Calculated properties

1. TiSnO₄ in I4₁/amd, #141, at the lattice parameters of HfSnO₄: BEEF-vdW (remark: without LO-TO splitting) highest phonon wavenumber at q = 0 (without LO–TO splitting) 794 1/cm
2. Ta₄TiCN₄ in P3m1, #156: DFT-PBEsol D(E) averaged from about 0.2 eV below to about 0.2 eV above EF 0.382 states/eV per atom, degree of spin polarisation around EF 4.33 %, polycrystalline shear modulus in the Voigt-Reuss-Hill approximation 202.1 GPa, isotropic Young's modulus in the Voigt–Reuss–Hill (VRH) scheme 502.9 GPa, single-crystal elastic constant C11 613.8 GPa, single-crystal elastic constant C12 196.0 GPa
3. MgZr3Ti2 in P4/mmm: DFT-r2SCAN bulk resistivity × MFP, c direction 26.43 10⁻¹⁶ Ω m²
4. Mg₂SiO₄ (magnesium orthosilicate) in P-3m1, #164, (0001) biaxial strain, ε = +1%: vdW-DF-cx computed lowest direct bandgap 4.801 eV [lab value: unstrained Mg2SiO4 (forsterite, Pnma): band gap 8.7 eV (300 K, normal-incidence specular reflectance)]
5. paramontroseite VO2 in Pnma, -1.2% biaxial strain in the (010) plane: r2SCAN+rVV10 magnetic moment 0.33 μ_B/atom
6. Ti₂NbSn in Fm-3m, #225: DFT (LDA) D(E) averaged from about 0.2 eV below to about 0.2 eV above EF 0.739 states/eV per atom, average electron speed at the Fermi level 3.409 10⁵ m/s
7. VWSe₃Te in P3m1, #156: rVV10 single-crystal elastic constant C13 12.81 GPa, single-crystal elastic constant C33 53.24 GPa, single-crystal elastic constant C44 11.21 GPa, maximum site-projected spin moment 0.853 μB, VRH Poisson's ratio 0.260
8. LaY₄Au in P4/mmm, #123: DFT-PBEsol single-crystal elastic constant C33 50.30 GPa, single-crystal elastic constant C44 33.30 GPa, Drude plasma energy ħω_p averaged over directions 3.385 eV, unscreened plasma energy in the basal plane 3.553 eV, ħω_p,c 3.022 eV, orientation-averaged ρλ product 14.00 10⁻¹⁶ Ω m²
9. ordered InSe₀.₇₅S₀.₂₅ in R3m, #160, ε_[11-20] = +1%, uniaxial: r2SCAN+D3(BJ) computed bandgap energy 0.85 eV
10. CaYCu4 in F-43m: DFT (LDA) D(E) averaged from about 0.2 eV below to about 0.2 eV above EF 0.597 states/eV per atom
11. Zr₄RuCu in Cmmm, #65, (100) biaxial strain, ε = +1%: DFT-r2SCAN largest Zr–ligand distance in the first coordination shell 3.317 Å, out-of-plane strain ε⊥ for the (100) orientation -0.971 %
12. Sc₂RuIr in P4/mmm, #123: DFT-r2SCAN Debye temperature from elastic wave velocities 366.1 K
13. Ca₂Mg₃Pd₂ in C2/m, #12, (001) biaxial strain, ε = -1%: DFT-r2SCAN lowest zone-centre optic mode frequency (negative when imaginary) 76.32 1/cm
14. NbAs (niobium arsenide) in I4₁md, #109, (110) biaxial strain, ε = -2%: DFT (LDA) atomic volume 16.3 Å3/atom [lab value: unstrained NbAs (I41md): volume 17.39 Å³/atom (diffraction)]
15. Ga₂Se₃ (gallium(III) selenide) in I4₁md, #109, +2.4% biaxial strain parallel to (001), zero out-of-plane strain: DFT-r2SCAN static εr 8.0
16. HP3-silicon disulfide, ε_[001] = -1.5%, uniaxial: HSEsol computed bandgap energy 4.14 eV
17. Ta4Ti2C3 in P31m: DFT-PBEsol (remark: without LO-TO splitting) highest phonon wavenumber at q = 0 (without LO–TO splitting) 693 1/cm
18. In₃Al₂SbTe₆ in C2/m, #12: DFT-PBEsol atomic volume 28.5 Å3/atom
19. CsH2I in Pmmn: DFT-r2SCAN atomic volume 31.7 Å3/atom
20. LaLuZrGa₂ in F222, #22: DFT-PBEsol atomic volume 24.0 Å3/atom
21. CsAgSnCl₆ in P312, #149: SCAN computed bandgap energy 2.24 eV
22. Ge₆S₃Se₂Te in C2/m, #12: PET-MAD-S 1.6 (machine-learned potential) bulk elastic modulus 37 GPa
23. wolframite-type indium vanadate in P2/c, #13: DFT-PBEsol formation energy -2.05 eV atom⁻¹
24. CaMg₃As₂N₆ in P1, #1: DFT-PBEsol electron effective mass 0.28 m₀
25. CsIrSe₂ in P-3m1, #164: r2SCAN+D3(BJ)-ATM computed lowest direct bandgap 1.511 eV
26. Cs2HgGeSe4 in I-4: DFT-r2SCAN average ε∞ 5.696, n_avg (long-wavelength limit, mean over directions) 2.386
27. AlB2-type ScZn₂: PET-OMat-S (machine-learned potential) lowest zone-centre optic mode frequency (negative when imaginary) 108.3 1/cm
28. K2TlTaSe4 in I-42m, -1.2% biaxial strain in the (001) plane: DFT-r2SCAN lattice parameter along the a axis 7.942 Å, lattice constant c 7.998 Å, ρ 5.131 g cm⁻³, average nearest-neighbor distance 2.724 Å, minimum first-shell coordination distance d_min of Se 2.406 Å, largest Se–ligand distance in the first coordination shell 2.406 Å
29. CdSiF6 in R-3: DFT (LDA) atomic volume 11.4 Å3/atom
30. Cu₃NbSe₃Te in R3m, #160: PET-OMAD-S (machine-learned potential) lowest zone-centre optic mode frequency (negative when imaginary) 68.53 1/cm
31. MnRh2In in R-3m: rMS-RPBEl magnetic moment 0.00 μ_B/atom
32. Tl₂NbIO₆ in R3m, #160: SevenNet-l3i5 (machine-learned potential) single-crystal elastic constant C11 73.95 GPa, single-crystal elastic constant C12 32.43 GPa, single-crystal elastic constant C13 14.36 GPa, single-crystal elastic constant C33 70.94 GPa, single-crystal elastic constant C44 9.44 GPa, Γ-point frequency of the computational cell's topmost phonon branch 838.1 1/cm